Computed values

germanium triphosphide (R3̄m, #166) by BLYP -> electronic density of states near the Fermi level (within about 0.4 eV) 0.208 states/eV per atom
(110) TiCrH surface (Amm2, #38), 6.2 Å film by MACE-MPA-0 (machine-learned potential) -> surface energy σ 1.93 J m⁻²
tantala (Pbam, #55), substitutional Nb on the Ta site, 1 in 8 by DFT (PBEsol) -> cell length a 5.680 Å, b 12.01 Å, unit cell dimension c 3.562 Å, avg. dopant–NN distance (5 neighbors) 1.916 Å, relative variation of the volume per atom -0.148 %
WTiN2 (P-3m1), (10-10) surface, 9.9 Å film by RPBE -> electronic density of states near the Fermi level (within about 0.2 eV) 0.378 states/eV per atom
CuGaGe₂O₆ (R3, #146), neutral Ge vacancy (site 1 of 2), 40-atom cell, from the pure elements by MACE-MPA-0 (machine-learned potential) -> defect formation energy 1.45 eV
HfWTi₂O₈ (Cmm2, #35), neutral Ti vacancy (site 2 of 2), 24-atom cell by optB88-vdW -> electronic density of states near the Fermi level (within about 0.4 eV) 0.000 states/eV per atom
WMo (Pmmm), Zr substituting for W (next to 4 Mo and 4 W), 25% Zr by DFT (PBE) -> electronic density of states near the Fermi level (within about 0.4 eV) 0.522 states/eV per atom
AlBP₂ (P6̄m2, #187) by DFT-LDA -> atomic volume 20.0 Å3/atom
Si5Ge3 (P1), neutral Si vacancy (site 2 of 5), 32-atom cell, Ge-rich by SCAN (remark: doubtful: it includes the strain energy of another functional's geometry) -> defect formation energy 3.45 eV
(0001) alpha-quartz silica surface (P3₂21, #154), 9.1 Å film by HSE06@PBE -> E_vac − E_VBM 9.74 eV [expt.: SiO2 (amorphous): ionisation energy 9.4 eV]
(010) Li₂Ga surface (Cmcm, #63), 4.7 Å film by PET-OMAD-S (machine-learned potential) -> surface energy σ 1.05 J m⁻²
Ti2Cu (I4/mmm), (001) surface, 15.9 Å film by r2SCAN meta-GGA -> electronic density of states near the Fermi level (within about 0.2 eV) 1.214 states/eV per atom
ordered InSb₀.₇₅As₀.₂₅ (P4̄3m, #215), neutral As-on-In antisite defect, 32-atom cell by DFT (PBEsol) -> average outward displacement of the defect's nearest neighbors -0.041 Å, largest displacement of a host atom 0.080 Å
(001) AuBe surface (P2₁3, #198), 4.7 Å film by r2SCAN meta-GGA -> work function φ 4.72 eV
In3NAsSb (P3m1), neutral N interstitial, 24-atom cell by DFT (PBE) -> largest displacement of a host atom 0.926 Å
Hf₂ZrSnO₈ (Pm, #6) by DFT-LDA -> electron band mass 0.47 mₑ
tetragonal PbTiO3 (P4mm) by DFT (PBE) -> atomic volume 14.1 Å3/atom [expt.: volume 12.67 Å³/atom (158 K, diffraction)]
(110) NaCl-type lithium hydride surface, 4.2 Å film by DFT (PBEsol) -> electron affinity 1.38 eV
K₂BaSi₄ (Ima2, #46), neutral Ba vacancy (16-fold site), 28-atom cell, from the pure elements by PET-OMat-S (machine-learned potential) -> defect formation energy 2.10 eV
ordered Ge₀.₈₇₅Si₀.₁₂₅ (R3m, #160), neutral Ge-on-Si antisite defect, 32-atom cell, Si-rich by MACE-MPA-0 (machine-learned potential) -> defect formation energy -0.09 eV
(101̄0) In₆SbAs₂P₃ surface (P31m, #157), 13.0 Å film by r2SCAN+D3(BJ) -> E_vac − E_VBM 5.15 eV
TiGeSi (C2/c), (001) surface, 6.5 Å film by PET-MAD-S 1.6 (machine-learned potential) -> surface energy σ 1.71 J m⁻²
CoPt₃Ge₂Si₂ (Pm, #6), neutral Pt-on-Co antisite defect, 32-atom cell by DFT (PBEsol) -> average outward displacement of the defect's nearest neighbors 0.077 Å, largest displacement of a host atom 0.155 Å
(100) polar orthorhombic hafnia surface (Pca2₁, #29), 10.4 Å film by HSEsol (remark: doubtful: the cells may differ in a second way, such as a distortion that only some of them made, so their differences needn't come from the stated change) -> E_vac − E_VBM 8.34 eV
tetragonal BaTiO3 (P4mm), neutral Ti interstitial, under -1% of biaxial strain in the (001) plane, 40-atom cell, from the pure elements by DFT (PBE) -> defect formation energy 3.82 eV
(112̄0) CuPt-ordered GaP₀.₅As₀.₅ surface (R3m, #160), 5.9 Å film by PBE+D3(BJ) -> electron affinity 4.79 eV
(112̄0) Mn₂BiAs surface (P6̄m2, #187), 5.7 Å film by WC -> electronic density of states near the Fermi level (within about 0.2 eV) 0.621 states/eV per atom, DOS spin polarization near EF -3.88 %, largest atomic spin magnetic moment 3.566 μB
(112̄0) ordered Si₀.₅Ge₀.₅ surface (P3m1, #156), 7.9 Å film, hydrogen-capped by DFT-LDA -> E_vac − E_VBM 4.70 eV
(010) MgCdZn₂O₄ surface (Cm, #8), 5.1 Å film by MACE-MPA-0 (machine-learned potential) -> surface energy σ 0.92 J m⁻²
TaSnSe4 (P2/m), sheet, 2 layers by optB86b-vdW -> electronic density of states near the Fermi level (within about 0.2 eV) 0.404 states/eV per atom
TiPtSe3Te (Cm), sheet, 1 layer by PBE+D3(BJ) (remark: doubtful) -> electronic density of states near the Fermi level (within about 0.2 eV) 0.225 states/eV per atom
Ca₂In (Pnma, #62) by WC -> electronic density of states near the Fermi level (within about 0.4 eV) 0.765 states/eV per atom